Calculated properties

With PET-OMAD-S (machine-learned potential), we obtain for Ti2TaAl3 in Cmmm an atomic volume of 16 A^3/atom.

With DD-RSH-CAM, we obtain for SrCaS2 in R-3m a theoretical bandgap of 4.0 eV.

With DFT-HSE06, we obtain for RbBiS2 in R3m a theoretical bandgap of 2.0 eV. When RbBiS2 (R-3m) is measured, the band gap is 1.36 eV (300 K, thermal gap).

With HSE06+D3(BJ), we obtain for BiSbAs2 in R3m (under uniaxial strain of -1% in the [1-100] direction) a theoretical bandgap of 0.0 eV.